Computed values

| Formula | Space group | Theory | Remark | Result | expt. |
|---|---|---|---|---|---|
| NpO2(IO3) | Pna21 | r2SCAN and HSE06 | - | high-frequency dielectric constant ε∞ 3.53; ionic permittivity 4.64; refraction index 1.88; birefringence Δn 0.101; below-gap reflectance 0.093; electronic polarizability 12.8 Å³ per formula unit | - |
| Ba3SnTa2O9 | P-3m1 | r²SCAN | has imaginary modes | high-frequency dielectric constant ε∞ 5.10; refraction index 2.26; birefringence Δn 0.072; below-gap reflectance 0.149; electronic polarizability 31.9 Å³ per formula unit; max. polar LO freq. 800 cm⁻¹ | - |
| Ca2TiTaO6 | C2/m | r2SCAN+U and HSE06 | - | high-frequency dielectric constant ε∞ 4.53; ionic permittivity 30.4; refraction index 2.13; birefringence Δn 0.085; below-gap reflectance 0.130; electronic polarizability 15.5 Å³ per formula unit | - |
| Ba2CuGaS4 | P21/m | HSE | - | high-frequency dielectric constant ε∞ 5.47; refraction index 2.34; birefringence Δn 0.069; below-gap reflectance 0.161; electronic polarizability 27.8 Å³ per formula unit | - |
| Al2SiO5 | Pnnm | r²SCAN | - | high-frequency dielectric constant ε∞ 2.66; ionic permittivity 4.34; refraction index 1.63; birefringence Δn 0.014; below-gap reflectance 0.058; electronic polarizability 7.27 Å³ per formula unit | refractive index = 1.64 (andalusite, at 589 nm), size of the birefringence = 0.01 (andalusite, single crystal, at 589 nm) |
| Nd4MnOSe6 | P63mc | HSE | - | high-frequency dielectric constant ε∞ 7.62; refraction index 2.76; birefringence Δn 0.042; below-gap reflectance 0.219; electronic polarizability 46.7 Å³ per formula unit | - |
| Ba2ZnP2 | Ibam | HSE | - | high-frequency dielectric constant ε∞ 7.96; refraction index 2.82; birefringence Δn 0.294; below-gap reflectance 0.227; electronic polarizability 23.5 Å³ per formula unit | - |
| GdAlO3 perovskite | - | HSE | - | high-frequency dielectric constant ε∞ 3.92; refraction index 1.98; birefringence Δn 0.028; below-gap reflectance 0.108; electronic polarizability 6.10 Å³ per formula unit | - |
| RbAuS | Cmcm | r2SCAN and r2SCAN+rVV10 | - | high-frequency dielectric constant ε∞ 4.34; ionic permittivity 3.07; refraction index 2.08; birefringence Δn 0.501; below-gap reflectance 0.124; electronic polarizability 10.9 Å³ per formula unit | - |
| SrCuAs2O7 | P21/c | HSE | - | high-frequency dielectric constant ε∞ 3.08; refraction index 1.76; birefringence Δn 0.064; below-gap reflectance 0.075; electronic polarizability 14.6 Å³ per formula unit | - |
| Ba4Hf3O10 | I4/mmm | HSE | - | high-frequency dielectric constant ε∞ 3.99; refraction index 2.00; birefringence Δn 0.006; below-gap reflectance 0.111; electronic polarizability 31.3 Å³ per formula unit | - |
| C7H3N2O6Rb | C2/c | r2SCAN and r2SCAN+rVV10 | - | high-frequency dielectric constant ε∞ 2.68; ionic permittivity 1.35; refraction index 1.64; birefringence Δn 0.322; below-gap reflectance 0.058; electronic polarizability 19.5 Å³ per formula unit | - |
| Ba2InF7 | P21/c | HSE | - | high-frequency dielectric constant ε∞ 2.32; refraction index 1.52; birefringence Δn 0.009; below-gap reflectance 0.043; electronic polarizability 11.7 Å³ per formula unit | - |
| Ca2Mg2As3 | C2/m | HSE | - | high-frequency dielectric constant ε∞ 8.51; refraction index 2.92; birefringence Δn 0.220; below-gap reflectance 0.239; electronic polarizability 28.3 Å³ per formula unit | - |
| BiAsO4 | P21/c | r²SCAN | - | high-frequency dielectric constant ε∞ 4.55; ionic permittivity 37.8; refraction index 2.13; birefringence Δn 0.074; below-gap reflectance 0.131; electronic polarizability 10.5 Å³ per formula unit | refractive index = 2.2 (rooseveltite, at 589 nm) |
| HfW2O8 | P213 | r²SCAN | - | high-frequency dielectric constant ε∞ 3.31; ionic permittivity 7.01; refraction index 1.82; birefringence Δn 0.000; below-gap reflectance 0.084; electronic polarizability 20.0 Å³ per formula unit | - |
| YCu2O4 | I41/a | HSE | - | high-frequency dielectric constant ε∞ 5.83; refraction index 2.41; birefringence Δn 0.345; below-gap reflectance 0.172; electronic polarizability 11.2 Å³ per formula unit | - |
| Pb2ZrTiO6 | P4mm | HSE | - | high-frequency dielectric constant ε∞ 5.50; refraction index 2.35; birefringence Δn 0.046; below-gap reflectance 0.162; electronic polarizability 19.6 Å³ per formula unit | PbZr0.5Ti0.5O3 (alloy, P4mm): refractive index = 2.54 (film, ellipsometry at 633 nm); PbZr0.5Ti0.5O3 (perovskite, P4mm): electronic permittivity = 5.64 (film, spectroscopic ellipsometry) |
| InS | R3m | HSE | - | high-frequency dielectric constant ε∞ 6.03; refraction index 2.46; birefringence Δn 0.155; below-gap reflectance 0.177; electronic polarizability 7.87 Å³ per formula unit | - |
| fergusonite YNbO4 | - | r²SCAN | - | high-frequency dielectric constant ε∞ 4.47; ionic permittivity 15.1; refraction index 2.11; birefringence Δn 0.113; below-gap reflectance 0.128; electronic polarizability 9.45 Å³ per formula unit | - |
| CrTiO3 | P1 | r2SCAN+U and HSE06 | - | high-frequency dielectric constant ε∞ 5.96; ionic permittivity 8.36; refraction index 2.44; birefringence Δn 0.146; below-gap reflectance 0.175; electronic polarizability 7.62 Å³ per formula unit | - |
| Ag(C8H6ON4S)(PF6) | Cm | r2SCAN and r2SCAN+rVV10 | has imaginary modes | high-frequency dielectric constant ε∞ 3.09; refraction index 1.76; birefringence Δn 0.235; below-gap reflectance 0.075; electronic polarizability 28.8 Å³ per formula unit; max. polar LO freq. 3244 cm⁻¹ | - |
| Pb(OH)I | Pnma | HSE | - | high-frequency dielectric constant ε∞ 5.20; refraction index 2.28; birefringence Δn 0.099; below-gap reflectance 0.152; electronic polarizability 12.3 Å³ per formula unit | - |
| Cr4OF11 | P2 | r2SCAN+U and HSE06 | - | high-frequency dielectric constant ε∞ 2.96; ionic permittivity 3.24; refraction index 1.72; birefringence Δn 0.234; below-gap reflectance 0.070; electronic polarizability 17.2 Å³ per formula unit | - |
| BaAg2GeTeSe3 | P1 | HSE | - | high-frequency dielectric constant ε∞ 7.12; refraction index 2.67; birefringence Δn 0.257; below-gap reflectance 0.207; electronic polarizability 35.5 Å³ per formula unit | - |
| ZnFe2F6 | P42/mnm | HSE | - | high-frequency dielectric constant ε∞ 2.36; refraction index 1.54; birefringence Δn 0.017; below-gap reflectance 0.045; electronic polarizability 8.03 Å³ per formula unit | - |
| double perovskite NaLa2RuO6 | - | HSE | - | high-frequency dielectric constant ε∞ 4.70; refraction index 2.17; birefringence Δn 0.064; below-gap reflectance 0.136; electronic polarizability 17.6 Å³ per formula unit | - |
| Cu2MgSiS4 | I-42m | HSE | - | high-frequency dielectric constant ε∞ 5.46; refraction index 2.34; birefringence Δn 0.065; below-gap reflectance 0.161; electronic polarizability 21.2 Å³ per formula unit | - |
| LaMnS3 | Pnma | HSE | - | high-frequency dielectric constant ε∞ 12.5; refraction index 3.54; birefringence Δn 0.269; below-gap reflectance 0.313; electronic polarizability 19.2 Å³ per formula unit | - |
| Mg2SbO2(AsO4) | Cmcm | HSE | - | high-frequency dielectric constant ε∞ 3.21; refraction index 1.79; birefringence Δn 0.126; below-gap reflectance 0.080; electronic polarizability 13.1 Å³ per formula unit | - |
| GeTa3(PO4)6 | R3 | PBEsol+U | - | high-frequency dielectric constant ε∞ 3.47; ionic permittivity 6.74; refraction index 1.86; birefringence Δn 0.062; below-gap reflectance 0.091; electronic polarizability 50.6 Å³ per formula unit | - |
| Cs2PuCl6 | P-3m1 | HSE | - | high-frequency dielectric constant ε∞ 2.95; refraction index 1.72; birefringence Δn 0.044; below-gap reflectance 0.070; electronic polarizability 26.6 Å³ per formula unit | refractive index = 1.699 (at 589 nm, least principal value) |